First-principles data

Crystal & Space group & System & Theory & Result & lab value \\
\hline
tetragonal InGa$_2$N$_3$ & No. 119 & -2% equibiaxial strain in (001) & CHGNet 0.3.0 (machine-learned potential) & energy relative to the unstrained cell 3.843 meV/atom; mean in-plane stress, positive in tension -2.448 GPa & - \\
HfO2 & Pca21 & - & rev-vdW-DF2 & mean electron effective mass 1.82 m_e & - \\
tetragonal Sr$_2$HfSnO$_6$ & No. 87 & - & r2SCAN meta-GGA & formation energy -3.1 eV/atom & - \\
orthorhombic Fe$_2$Co$_3$Ni$_3$ & No. 47 & - & r2SCAN meta-GGA & density of states within about 0.2 eV of the Fermi level 0.705 states/eV per atom; spin polarisation near the Fermi level -62.67 %; largest spin moment on one atom 3.037 μB & - \\
cubic AgIn$_5$Se$_8$ & No. 216 & - & r2SCAN meta-GGA & volume 27 Å³/atom & AgIn5Se8 (P-42m): volume = 27.86 Å³/atom (diffraction) \\
rock-salt hafnium monoboride & No. 225 & - & vdW-DF-cx & volume 14 Å³/atom & - \\
InC & Fm-3m & - & SevenNet-l3i5 (machine-learned potential) & bulk modulus 125 GPa & - \\
orthorhombic TiVO$_4$ & No. 47 & -1.5% (001) biaxial strain, out-of-plane dimension fixed & DFT (PBEsol) & net magnetic moment 0.2 μB/atom & - \\
InGaSSe & P-6m2 & -3% uniaxial strain along [1-100], other dimensions held & PBE+D3(BJ) & energy relative to the unstrained cell 6.241 meV/atom; uniaxial stress, positive in tension -2.588 GPa & - \\
CdZnSi2Se6 & R3 & - & DFT (PBEsol) & density 5.449 g/cm³; mean distance to the nearest neighbour 2.424 Å; lattice constant a 6.369 Å; lattice constant c 18.42 Å; mean distance from the Se site to its first shell of neighbours 2.449 Å & - \\
rhombohedral ordered InGa$_{0.5}$Al$_{0.5}$O$_3$ & No. 146 & [1-100] axis strained by -2.25%, remaining dimensions unchanged & HSE06@PBE & calculated band gap 3.9 eV & - \\
rhombohedral ordered Cd$_{0.5}$Mg$_{0.5}$CS$_3$ & No. 148 & - & DFT (PBE) & volume 20 Å³/atom & - \\